Calculations on Ca2AuN in Cmcm with r²SCAN+rVV10 yield a density of 6.24 g/cm³, an energy above competing phases of -36 meV/atom, a cohesive energy of 4.19 eV/atom and a states at Fermi level of 0.08 per eV per atom.
Measurements on BiOCl (P4/nmm) find a size of the birefringence of 0.03 (bismoclite, at 589 nm) and a refractive index of 2.15 (tetragonal, E0_1 type, at 589 nm). With r²SCAN, of the electrons alone, at long wavelengths, we obtain for matlockite-type bismuth chloride oxide a birefringence of 0.294 and a refractive index of 2.354.
With PBE, we obtain for Sb3Sc2Ti in R-3m a density of 5.68 g/cm³, an energy above competing phases of 22 meV/atom, a cohesive energy of 4.37 eV/atom and a states at Fermi level of 0.60 per eV per atom.
With phonons alone in r²SCAN, at 300 K, we obtain for C2HfLu in R-3m a mean free path of electrons at 300 K in r2SCAN of 11.0 nm.
With r2SCAN, we obtain for Rh7Zr13 in P3m1 a Fermi velocity of 1.25 10⁵ m/s.
Calculations on LaOBr (lanthanum oxybromide) in P4/nmm with r2SCAN (remark: without LO-TO splitting) yield a top optical phonon of 455 cm⁻¹.
As measured, La2O3 (P-3m1) has a formation enthalpy of -1793.7 kJ/mol (A-type, 298 K). Calculations on hexagonal lanthana with r2SCAN yield an energy of formation of -3.7 eV per atom.
With r2SCAN, we obtain for γ-As2Rh2Sr a density of 7.39 g/cm³, an energy above competing phases of -25 meV/atom, a cohesive energy of 4.57 eV/atom and a states at Fermi level of 0.63 per eV per atom.
Calculations on Ba2ZrS4 in I4/mmm with HSE06 yield an energy of formation of -2.1 eV per atom.
With HSE06, we obtain for Mg4STe3 in Pmm2 a calculated least direct gap of 2.74 eV.
Calculations on FeLiSb in F-43m with r2SCAN yield a volume of 19 Å³ per atom.
With r²SCAN+rVV10, we obtain for Mg3N3NbO in Cm a density of 4.57 g/cm³ and a cohesive energy of 5.36 eV/atom.
Calculations on TaOCl2 in C2/m with HSE06 yield a calculated least direct gap of 1.97 eV and a density of 4.82 g/cm³.
Calculations on IOTi in Pmmn with rev-vdW-DF2 yield a density of 5.10 g/cm³, an energy above competing phases of 70 meV/atom and a states at Fermi level of 0.44 per eV per atom.
Calculations on LiCuGe in P4/nmm with r²SCAN+rVV10 yield an energy of formation of -0.1 eV per atom.
Calculations on NaSrCoH6 in F-43m with r2SCAN yield a density of 3.09 g/cm³ and a cohesive energy of 2.88 eV/atom.
With r²SCAN+rVV10, we obtain for Ge7Sb2Se10 in R-3m an energy of formation of -0.2 eV per atom.
With r2SCAN, we obtain for AlB4Ca in Cmmm a share of sunlight that a flat surface absorbs of 55 %, a plasmonic quality −ε1/ε2 at 555 nm of 0.00, a reflectance at 555 nm of 34 %, a transmittance of daylight through a film 10 nm thick of 46 %, a contrast of the reflectance between polarisations at 555 nm of 12 points and a ratio of the second-greatest to the greatest of the three principal plasma energies of 0.55.
With DD-r²SCANH with spin-orbit coupling, we obtain for F3MoO3Rb3 in R3 a calculated band gap of 8.0 eV.
Calculations on CoCuO5Sr2 in I4mm with r2SCAN (remark: the magnetic order is undecided) yield a largest atomic moment of 1.96 μB, a magnetisation of 0.20 T, a size of the spin polarisation at Fermi level of 89 % and a lead of parallel spins over the best other order of 1 meV per magnetic atom.
With HSE06, we obtain for CaGeN2 in Pna21 a calculated band gap of 4.2 eV.
Experimentally, Ac2O3 (P-3m1) has a volume of 18.16 Å³/atom (diffraction). With HSE06, we obtain for Ac2O3 (actinium oxide) in P-3m1 a volume of 18 Å³ per atom.
With PBEsol, we obtain for OsSiS in Pmn21 a volume of 15 Å³ per atom.
With r2SCAN, we obtain for B6Ho2Ni3 in Cmmm an energy of formation of -0.6 eV per atom.